Calculated properties

We ran DFT-PBEsol on RuSiO4 (Cmmm) and found that its DOS within ~0.2 eV of EF is 0.392 states/eV per atom.

We ran LAK on NbWCN (Pm) (biaxially strained by -1.5% in the (001) plane) and found that its DOS within ~0.2 eV of EF is 0.275 states/eV per atom.

When Ru2NiAl (Fm-3m) (biaxially strained by +0.5% in the (001) plane) is calculated with DFT-r2SCAN, the DOS within ~0.2 eV of EF is 1.098 states/eV per atom, the average band velocity magnitude at EF is 2.794 10⁵ m/s, the strain energy is 0.484 meV/atom and the average in-plane normal stress (+ tensile, − compressive) is 1.306 GPa.

We ran LAK on TaGe (F-43m) and found that its DOS within ~0.2 eV of EF is 0.689 states/eV per atom and its average band velocity magnitude at EF is 4.279 10⁵ m/s.

When Al (R-3m) (pressure: 5 GPa) is calculated with DFT (LDA), the DOS within ~0.2 eV of EF is 0.389 states/eV per atom and the average band velocity magnitude at EF is 13.02 10⁵ m/s.

When Sn2TeSe (P-6m2) is calculated with DFT-PBEsol, the DOS within ~0.2 eV of EF is 0.214 states/eV per atom and the average band velocity magnitude at EF is 6.362 10⁵ m/s.

We ran MS-PBEl on Zn2GaMg (Pmma) (-2% [001] uniaxial strain) and found that its DOS within ~0.2 eV of EF is 0.299 states/eV per atom.

We ran rev-vdW-DF2 on NbSn2SSe5 (P3m1) and found that its DOS within ~0.2 eV of EF is 0.299 states/eV per atom.

When VCo3B2 (P6/mmm) is calculated with DFT-PBEsol, the DOS within ~0.2 eV of EF is 0.790 states/eV per atom, the polycrystalline shear modulus in the Voigt-Reuss-Hill approximation is 157.2 GPa, the Hill Young's modulus EH is 397.6 GPa, the stiffness matrix element C11 is 459.0 GPa, the stiffness matrix element C12 is 144.2 GPa and the stiffness matrix element C13 is 222.9 GPa.

When Be2SnPbAs4 (I-4) is calculated with optPBE-vdW, the DOS within ~0.2 eV of EF is 0.032 states/eV per atom.

We ran DFT-r2SCAN on Rh4Co5 (I4/mmm) and found that its DOS within ~0.2 eV of EF is 0.953 states/eV per atom, its electron spin polarization in an energy window around EF is -47.30 % and its maximum spin magnetic moment on a single atom is 2.099 μ_B.

We ran optB86b-vdW on NbTiMoS6 (P3m1) (biaxially strained by -2% in the (0001) plane) (remark: doubtful: the average over energy may be far from the value at the Fermi level itself, and can even change the other way) and found that its DOS within ~0.2 eV of EF is 0.415 states/eV per atom.

When Co5Ir2 (C2/m) is calculated with BEEF-vdW, the DOS within ~0.2 eV of EF is 1.569 states/eV per atom, the electron spin polarization in an energy window around EF is -7.23 % and the maximum spin magnetic moment on a single atom is 1.301 μ_B.

When LaTiNi2Ge2 (P-3m1) is calculated with DFT-PBEsol, the DOS within ~0.2 eV of EF is 0.645 states/eV per atom.

We ran DFT-r2SCAN on Ir7Sn (Fm-3m) (remark: doubtful) and found that its DOS within ~0.2 eV of EF is 0.695 states/eV per atom.

We ran DFT-PBEsol on Ni3S4 (C2/m) (using the Ni3Se4 cell parameters) and found that its DOS within ~0.2 eV of EF is 0.667 states/eV per atom.

When GaBi (I4/m) is calculated with AM05, the DOS within ~0.2 eV of EF is 0.487 states/eV per atom.

When CoPb (C2/m) is calculated with HSE12, the DOS within ~0.2 eV of EF is 0.347 states/eV per atom.

When ScPt6Bi (P4/mmm) is calculated with DFT-HSE06, the DOS within ~0.2 eV of EF is 0.224 states/eV per atom.

We ran DFT-r2SCAN on TaW3Ir2 (Cmmm) (using the TaW3Cu2 cell parameters) and found that its DOS within ~0.2 eV of EF is 0.596 states/eV per atom.

When BaAs3 (C2/m) is calculated with DFT-PBEsol, the DOS within ~0.2 eV of EF is 0.115 states/eV per atom.

We ran vdW-DF-C09 on Hf4C3O (R-3m) and found that its DOS within ~0.2 eV of EF is 0.283 states/eV per atom.

When V5RuGe2 (P-4m2) is calculated with DFT-PBEsol, the DOS within ~0.2 eV of EF is 0.546 states/eV per atom, the polycrystalline shear modulus in the Voigt-Reuss-Hill approximation is 123.1 GPa, the Hill Young's modulus EH is 311.4 GPa, the stiffness matrix element C11 is 394.9 GPa, the stiffness matrix element C12 is 135.0 GPa and the stiffness matrix element C13 is 122.0 GPa.

When BaPtSi3 (I4mm) is calculated with DFT-PBEsol, the DOS within ~0.2 eV of EF is 0.332 states/eV per atom.

We ran vdW-DF-cx on Ni4Cd3Al (I4/mmm) (using the Pd4Cd3Al cell parameters) and found that its DOS within ~0.2 eV of EF is 0.582 states/eV per atom.

When V4Pt5Pd (P4/mmm) is calculated with optB88-vdW, the DOS within ~0.2 eV of EF is 0.782 states/eV per atom.

We ran PBEsol+SOC on Mn4Co3Ni (P4/mmm) and found that its DOS within ~0.2 eV of EF is 0.865 states/eV per atom, its maximum spin magnetic moment on a single atom is 3.142 μ_B and its largest single-atom μ_orb (magnitude) is 0.043 μ_B.

We ran DFT-r2SCAN on Ru4Cu3Ag2 (Imm2) (at 6 GPa) and found that its DOS within ~0.2 eV of EF is 0.869 states/eV per atom.

We ran DFT-PBEsol on LiScNbCoCu2Al3 (Pm) and found that its DOS within ~0.2 eV of EF is 0.755 states/eV per atom, its polycrystalline shear modulus in the Voigt-Reuss-Hill approximation is 38.91 GPa, its Hill Young's modulus EH is 104.2 GPa, its Poisson's ratio (Voigt–Reuss–Hill average) is 0.339, its longitudinal wave velocity of the polycrystalline aggregate is 5.588 km/s and its transverse elastic wave velocity in the polycrystal is 2.760 km/s.

When TaCo2Al (Fm-3m) (-0.5% biaxial strain in the (001) plane) is calculated with DFT-PBEsol, the DOS within ~0.2 eV of EF is 0.436 states/eV per atom, the average band velocity magnitude at EF is 2.861 10⁵ m/s, the electron spin polarization in an energy window around EF is 16.40 %, the maximum spin magnetic moment on a single atom is 0.967 μ_B, the strain energy is 0.759 meV/atom and the average in-plane normal stress (+ tensile, − compressive) is -1.583 GPa. In experiments on unstrained TaCo2Al (Fm-3m), the ordered moment is 0.75 μB (for Co).

When NiIr2Se4 (C2/m) is calculated with DFT (LDA), the DOS within ~0.2 eV of EF is 0.752 states/eV per atom.

When Co3Ni2Cu2 (R3m) (pressure: 3 GPa) is calculated with DFT-r2SCAN, the DOS within ~0.2 eV of EF is 0.764 states/eV per atom, the electron spin polarization in an energy window around EF is -65.42 % and the maximum spin magnetic moment on a single atom is 1.894 μ_B.